DFT results

Formula, Space group, Case, Functional, Volume [Å³ per atom], experiment
α-PbF2, Pnma, -, PET-OMAD-S (machine-learned potential), 16, volume = 15.91 Å³/atom (diffraction)
SnBe2SiP4, I-4, +2% biaxial strain in the (001) plane, DFT (PBEsol), 18, -